{"compound": "ZrV2N", "space_group": "Cmmm", "system": "at 10 GPa", "method": "r²SCAN", "near-Fermi-level density of states (DOS, window half-width ≈ 0.2 eV) [states/eV per atom]": 0.868, "Fermi-surface average of vF [10⁵ m/s]": 2.279}
{"compound": "Cu2TiSeTe2", "space_group": "Cmc21", "system": "-0.5% uniaxial strain along [010]", "method": "BEEF-vdW", "remark": "doubtful: so small a gap may close between the k-points", "calculated band-gap energy [eV]": 0.08}
{"compound": "C2H9N4O4P", "space_group": "Cc", "method": "r2SCAN+D3(BJ)", "E_form [eV atom⁻¹]": -0.80}
{"compound": "CsCdP3O6", "space_group": "R3", "method": "GGA-PBEsol", "E_form [eV atom⁻¹]": -1.78}
{"compound": "C4Cl6", "space_group": "C2/m", "system": "at 1.5 GPa", "method": "vdW-DF3-opt1", "calculated band-gap energy [eV]": 3.45}
{"compound": "Ir7Cd", "space_group": "Fm-3m", "system": "on the lattice of Ir7Ga", "method": "GGA-PBEsol", "G_VRH [GPa]": 194.5, "Hill-averaged Young's modulus [GPa]": 500.6, "stiffness matrix element C11 [GPa]": 567.5, "stiffness matrix element C12 [GPa]": 302.9, "stiffness matrix element C44 [GPa]": 251.9, "ν_VRH": 0.287}
{"compound": "CH7N7O4", "space_group": "Pc", "system": "+3.6% biaxial strain in the (001) plane", "method": "r2SCAN+D3(BJ)", "lattice parameter a [angstrom]": 3.511, "cell parameter along the b axis [angstrom]": 7.542, "length of lattice vector c [angstrom]": 13.28, "volumetric mass density [g cm⁻³]": 1.716, "nearest-neighbor distance averaged over all atoms [angstrom]": 1.117, "distance from hydrogen to the closest atom in its first coordination shell [angstrom]": 1.007, "observed": "CH7N7O4 (Pc): a = 3.599 Å (single crystal, 293 K, single-crystal X-ray diffraction, on the paper's own axes)"}
{"compound": "Lu9Al3SO2", "space_group": "P-3m1", "method": "GGA-PBEsol", "bulk modulus [GPa]": 90}
{"compound": "KNbO3", "space_group": "Amm2", "method": "r2SCAN-L", "remark": "doubtful", "hole effective mass mh* harmonically averaged over directions [m_0]": 1.716}
{"compound": "Li2CaAg2As2", "space_group": "R-3m", "system": "+0.75% uniaxial strain along [0001]", "method": "r²SCAN", "near-Fermi-level density of states (DOS, window half-width ≈ 0.2 eV) [states/eV per atom]": 0.075, "strain energy per atom [meV per atom]": 0.194, "stress along the uniaxial loading direction (positive for tension) [GPa]": 0.593}
{"compound": "RbLiHgTe2", "space_group": "I-4m2", "method": "GGA-PBEsol", "calculated Eg^dir [eV]": 0.633}
{"compound": "W2CrSe4Te2", "space_group": "P3m1", "system": "at 2 GPa", "method": "BEEF-vdW", "calculated Eg^dir [eV]": 0.695}
{"compound": "Heusler Co2MnGa", "method": "GGA-PBEsol", "E_form [eV atom⁻¹]": -0.23, "observed": "formation enthalpy -120 kJ/mol (powder, 298 K, high-temperature direct synthesis calorimetry)"}
{"compound": "NiVO4", "space_group": "Imma", "system": "-1.2% biaxial strain in the (001) plane", "method": "GGA-PBEsol", "calculated band-gap energy [eV]": 0.00}
{"compound": "Cs3KRb2O6", "space_group": "Imm2", "method": "GGA-PBEsol", "average volume per atom [Å³ per atom]": 23.3}
{"compound": "4H-metallic silver", "space_group": "P6_3/mmc", "system": "-1% uniaxial strain along [11-20]", "method": "MEAM (force field)", "strain energy per atom [meV per atom]": 0.538, "stress along the uniaxial loading direction (positive for tension) [GPa]": -1.053}